| formula | symmetry | case | measured | functional | remark | result |
|---|---|---|---|---|---|---|
| antimony thiophosphate | C222_1, No. 20 | - | SbPS4 (P-1): volume 25.58 Å³/atom (293 K, diffraction) | PBEsol | - | volume 25.1 Å3/atom |
| TiNb2 | I4/mmm | (110) surface, 11.5 Å film | - | PBEsol | - | DOS within ~0.2 eV of EF 1.640 states/eV per atom |
| SrLa2Rh9 | R-3m | neutral La vacancy, 36-atom cell, from the pure elements | - | PET-OMAD-S (machine-learned potential) | - | ΔEf 4.75 eV |
| MgYAu2 | Fm-3m | In substituting for Au, 1 in 16 | - | rVV10 | doubtful: it includes the strain energy of another functional's geometry | energy of substitution 0.91 eV |